Computed values

According to r2SCAN, cubic F₆GaLiTl₂ in Fm-3m has a D_calc of 7.19 g/cc, a formation energy with respect to competing phases of 10 meV/atom and an E_coh of 3.97 eV/atom.
According to r2SCAN, Ti4Sb2O in I4/mmm has a D_calc of 6.19 g/cc, a formation energy with respect to competing phases of 80 meV/atom, an E_coh of 4.92 eV/atom and a DOS(E_F) of 0.74 per eV per atom.
According to r2SCAN+U, orthorhombic MoNbO₄ in Pbcn has a D_calc of 6.03 g/cc and a formation energy with respect to competing phases of 40 meV/atom.
At the r2SCAN level, LaGe3Sb3Se9S3 in R3c shows a G of 20 GPa and a Young modulus of 50 GPa.
According to r2SCAN+rVV10, rhombohedral Ba₂O₆TeZn in R-3m has a calculated energy gap of 2.84 eV. In the lab, it shows a band gap of 3.52 eV (12-layer polytype, powder, UV-visible absorption).
At the phonons at Γ and the response to a field (r2SCAN) level, tetragonal BeH₂ in P4₂/mnm (temperature: 300, bands: hse06, carriers: electrons, doping: 19) shows a DC dielectric constant specified in the AMSET settings of 36.2 and a ħω_po of 115 meV.
According to r2SCAN+rVV10, trigonal Sb₂Se₅Sn₂ in P-3m1 has a net magnetic moment μ of 0.00 μB per atom.
At the r2SCAN level, cubic O₃RbTe in Fm-3m shows a net magnetic moment μ of 0.00 μB per atom.
According to r2SCAN, tetragonal CsP₂Ru₂ in I4/mmm has a G of 35 GPa and a Young modulus of 87 GPa.
According to r2SCAN+rVV10, GeAs4 in R-3m has a compression modulus of 87 GPa.
According to linear response in r2SCAN, trigonal C₃Nb₄S₂ in P-3m1 (spin-orbit: if heavy) has a λ_ep of 0.32.
According to HSE06, Co3InSnS2 in R-3m has a calculated E_g^dir of 0.83 eV.
At the r2SCAN level, orthorhombic B₂CMg in Amm2 (spin-orbit: if heavy) shows a minimum over directions of the phonon-limited resistivity ρ at 300 K (r2SCAN, with SOC correction if any) of 14.65 μΩ·cm, a ρ_max/ρ_min over directions (r2SCAN, SOC-corrected where applicable) of 1.10, a phonon-limited resistivity at 77 K from the Ziman formula (r2SCAN, including any spin-orbit correction) of 0.42 μΩ·cm, a phonon-limited TCR at 300 K of 0.624 % per K, a Drude relaxation time at 300 K (r2SCAN, with any spin-orbit correction) of 28.2 fs and an ω_p (r2SCAN + SOC correction, if any) of 3.35 eV.
At the r2SCAN level, VBO4 in I-4 shows a minimum optical vibrational frequency of 120 cm⁻¹ and a Reststrahlen band width (Re ε < 0) within 770–1250 cm⁻¹ of 298 cm⁻¹.
According to r2SCAN+U, monoclinic AlBi₂FeO₆ in Pc has a compression modulus of 113 GPa.
According to r2SCAN+rVV10, triclinic Cl₂Cs₆F₃₂OReTa₅ in P1 has a net magnetic moment μ of 0.00 μB per atom.